DFT results

Formula	Space group	System	experiment	Theory	Remark	Highest zone-center phonon [cm-1]
Zr$_{3}$S$_{4}$Te$_{2}$	P$\bar{3}$m1	at p = 6 GPa	-	rVV10	without LO-TO splitting	340
D022 VNi$_{3}$	-	-1.5% equibiaxial strain in (001)	-	HSE06 hybrid DFT	without LO-TO splitting	303
In$_{4}$NP$_{2}$As	R3m	at p = 4 GPa	-	PET-MAD-S 1.6 (machine-learned potential)	without LO-TO splitting	540
ZnN$_{6}$ (zinc nitride)	C2	-1.6% equibiaxial strain in (001)	-	r2SCAN meta-GGA	without LO-TO splitting	2237
BeAg₂HfTe₃Se	P1	-	-	DFT (PBEsol)	without LO-TO splitting	450
MgF2	Fd-3m	-	MgF2 (P42/mnm): highest zone-centre phonon 515 cm⁻¹ (polarized Raman scattering at room temperature)	DFT (PBEsol)	without LO-TO splitting	625
intermetallic BaPdZnIn	R3m	-	-	PET-OMAD-S (machine-learned potential)	without LO-TO splitting	183
SrZn$_{2}$P$_{2}$ (strontium zinc phosphide)	I4/mmm	-	SrZn2P2 (P-3m1): highest zone-centre phonon 313 cm⁻¹ (film, Raman)	DFT (PBEsol)	without LO-TO splitting	300